Formula	Space group	Case	Functional	Remark	Calculated band gap Eg [eV]	expt.
CaC2-type SrC2	-	-	B3LYP	-	3.6	-
orthorhombic SrZrO3	Pnma	-	rev-vdW-DF2	-	3.8	-
orthorhombic LiCuVO4	-	-	PBE0	-	4.3	optical gap 2.15 eV (single crystal, along b, ellipsometry on cooling)
CsVO3	Pbcm	on the r2SCAN structure	r²SCAN with its own U and V	-	4.7	optical gap 3.4 eV (approximate absorption edge)
α-Al2O3	R-3c	on the r2SCAN structure	B3LYP	-	8.6	band gap 9.25 eV (sapphire)
mohite (Cu2SnS3)	-	-	r²SCANh	-	0.6	-
K2CuIn3Se6	C2/c	-	B3LYP	-	1.9	-
rocksalt TmAs	-	-	optB88-vdW	4f levels left out	0.0	-
ceria (CeO2)	Fm-3m	on the r2SCAN structure	LC-ωPBE	-	8.7	band gap 3.2 eV (cubic)
KI	Fm-3m	-	DFT (PBE)	-	3.9	band gap 6.2 eV (rocksalt)
rocksalt BaS	-	-	HSE06+D3	-	3.1	band gap 3.78 eV (rock salt, indirect)
CoSb2O6	P42/mnm	-	r²SCANh	-	1.4	optical gap 1.82 eV (powder, UV-visible spectroscopy)
chalcopyrite-type ZnSnP2	-	-	r²SCAN0	-	2.6	band gap 1.66 eV
BaV2O6·H2O	P212121	-	HSE06 hybrid DFT	-	4.9	-
Cs2NaBiCl6	Fm-3m	on the r2SCAN+rVV10 structure	r²SCANh	-	4.8	optical gap 3.42 eV (UV-vis absorption)
orthorhombic SrBi2Nb2O9	-	on the r2SCAN structure	r²SCAN0	-	4.7	band gap 3.43 eV (powder, UV-visible absorption edge)